Simulation summary

PBEsol predicts that AgCo2SbTe4 [I-42m] has a volume of 27.0 Å³/atom.
PBE+U predicts that orthorhombic EuHgGe [Imm2, no. 44] has a volume of 25.8 Å³/atom.
PET-MAD-S 1.6 (machine-learned potential) predicts that tetragonal LaPtAuZn2 [P4/nmm, no. 129] (remark: doubtful: it relaxed to a cell whose proportions differ from the given one's by over 8%) has a volume of 19.8 Å³/atom.
r²SCAN gives orthorhombic Mo2W2PdPt7 [Pmm2, no. 25] (biaxially strained by +1.5% in the (001) plane) a volume of 15.5 Å³/atom.
LDA predicts that orthorhombic SnBrI [Pnma, no. 62] has a volume of 31.5 Å³/atom.
PET-OMAD-S (machine-learned potential) predicts that rhombohedral ordered Cd0.2Hg0.4Zn0.4S [R3m, no. 160] (under 2 GPa) has a volume of 22.0 Å³/atom.
r²SCAN predicts that rhombohedral Y3TiCo8 [R3m, no. 160] (remark: doubtful) has a volume of 14.7 Å³/atom.
CHGNet 0.3.0 (machine-learned potential) gives monoclinic La2Zr2O7 [C2/m, no. 12] a volume of 18.7 Å³/atom. In experiments on La2Zr2O7 (Fd-3m), the volume is 14.26 Å³/atom (diffraction).